Computed values

We ran DFT-PBE on CoDyLi in Pnma and found that its a-axis lattice constant is 6.725 Å, its unit-cell edge length b is 3.803 Å and its unit-cell edge length c is 8.353 Å.
We ran DFT-PBEsol on Fe₂Pd in C2/m (lattice fixed to that of MnFe₂) and found that its nearest-neighbor distance averaged over all atoms is 2.361 Å and its mean Pd-site bond distance (CN = 12) is 2.459 Å.
When wurtzite carborundum is calculated with DFT (LDA), the atomic volume is 10.2 Å³/atom. In experiments on SiC (P63mc), the volume is 10.34 Å³/atom (diffraction).
When Hf₃B₂ in P6₃/mmc is calculated with DFT-PBE, the computed bandgap is 0.00 eV.
When PbGeSi₂O₈ in P3m1 is calculated with DFT-PBE, the electron band mass is 0.61 m_e.
When Nb₄Hf₃ in Fmm2 ([010] axis strained uniaxially by -1.5%) is calculated with DFT-PBE, the atomic volume is 19.7 Å³/atom.
We ran DFT-PBEsol on CoNi3Ge4 in Pm (-2% uniaxial strain along [001]) and found that its near-Fermi-level density of states (DOS, window half-width ≈ 0.2 eV) is 0.336 states/eV per atom, its energy relative to the unstrained structure is 2.112 meV per atom and its σ (uniaxial, tension positive) is -2.537 GPa.
We ran DFT-PBE on Ir₂Sb in Fm3̄m and found that its second-order elastic constant C44 is 50.54 GPa, its Poisson's ratio (Voigt–Reuss–Hill average) is 0.373, its speed of sound (longitudinal, polycrystalline) is 4.336 km/s, its transverse wave speed c_T in a polycrystalline solid is 1.948 km/s and its Debye characteristic temperature from elastic data is 246.3 K.
When Fe₂Ni in Fm3̄m is calculated with r²SCAN+rVV10 (remark: without LO-TO splitting), the ω_max(Γ) is 289 cm⁻¹.
When PtCo₃Fe₄ in Cmmm ([010] axis strained uniaxially by -2%) is calculated with DFT-PBE, the magnetization M is 2.13 μ_B/atom.
We ran B3LYP on CeOS in F-43m and found that its computed minimum direct band gap is 2.762 eV.
When K₂S₂O₄ClF in Pm ([100] axis strained uniaxially by -2%) is calculated with HSE06@PBE, the computed minimum direct band gap is 2.674 eV.
When rutile TiO2 in P42/mnm is calculated with rev-vdW-DF2 (remark: doubtful), the electron band mass is 0.85 m_e. Measurements on TiO2 (anatase, I41/amd) find an electron mass of 1 m_e (smallest effective mass, slightly oxygen-deficient).
When tetradymite-type Sb₂SeTe₂ (+0.75% shear deformation between [112̄0] and [0001]) is calculated with SevenNet-l3i5+D3(BJ) (machine-learned potential), the lowest ω_opt(Γ) (< 0 if imaginary) is 42.07 cm⁻¹.
We ran PBE+SOC on a sheet of InGaTe2 (remark: doubtful) and found that its m_h* (harmonic average over directions) is 0.188 m_e.
We ran LDA (VWN) on ZnMg₅ in P2/m (remark: doubtful) and found that its near-Fermi-level density of states (DOS, window half-width ≈ 0.4 eV) is 0.353 states/eV per atom.